Calculated properties

Crystal  Space group  Theory  Remark  Formation energy per atom [eV atom⁻¹]  lab value
Pb7Se6Te  R3m  MACE-MPA-0 (machine-learned potential)  -  -0.39  -
GaAlNP  Pmc21  BLYP+D3(BJ)  doubtful: it includes the strain energy of another functional's geometry  -0.80  -
Zn2Cd3In2S8  F222  PET-OMAD-S (machine-learned potential)  -  -0.64  -
Sr2SbBr  I41/amd  DFT (LDA)  -  -1.64  -
In5GaSe6  Cm  HSE06+D3(BJ)  -  -0.58  -
Ba2SnS4  Ama2  WC  doubtful: it includes the strain energy of another functional's geometry  -1.47  -
ScZnCoGa  F-43m  DFT (r2SCAN)  -  -0.24  -
W2Mo2Te5SSe2  Pm  rVV10  doubtful: it relaxed to a cell whose proportions differ from the given one's by over 8%  -0.27  -
Sn5CdSe6  C2/m  DFT (PBEsol)  -  -0.44  -
Cu2ZnGeSe3Te  Cm  hybrid DFT (HSE06)  doubtful: it includes the strain energy of another functional's geometry  -0.43  -
Ta3Ru  P4/mmm  PET-OMat-S (machine-learned potential)  -  -0.27  -
CsRb3Br8  Cm  PBEsol+D3(BJ)  doubtful: it includes the strain energy of another functional's geometry  -1.51  -
SrAl2Te4  P4/nbm  MACE-MPA-0+D3(BJ) (machine-learned potential)  -  -0.81  -
MnNiIrSn  Pmmm  DFT (r2SCAN)  -  -0.25  -
NbPd4  I4/m  hybrid DFT (HSE06)  -  -0.48  -
Ca3PdAs4  Immm  BEEF-vdW  -  -0.86  -
Co7Cu  Fm-3m  DFT (r2SCAN)  -  0.04  -
TaNbTiSi6  P2  BEEF-vdW  -  -0.52  -
ordered Zr0.5Ti0.5Zn2  F-43m  BEEF-vdW  -  -0.22  -
MoTe2  P-6m2  rVV10  -  -0.17  MoTe2 (P21/m): formation enthalpy -84 kJ/mol, or -0.2902 eV/atom (powder, 298.15 K, quoted from O'Hare and Hope)
ScCuSn  P63mc  hybrid DFT (HSE06)  doubtful: it includes the strain energy of another functional's geometry  -0.63  -
CrB-type ZrSi  -  RPA@r2SCAN  -  -0.92  ZrSi (phase not stated): formation enthalpy -0.80224 eV/atom (298 K)
Mg3Zn2Ag3  P-62m  OFR2  doubtful: it includes the strain energy of another functional's geometry  -0.08  -
Sn6Si5Ge  Cm  DFT (r2SCAN)  -  0.10  -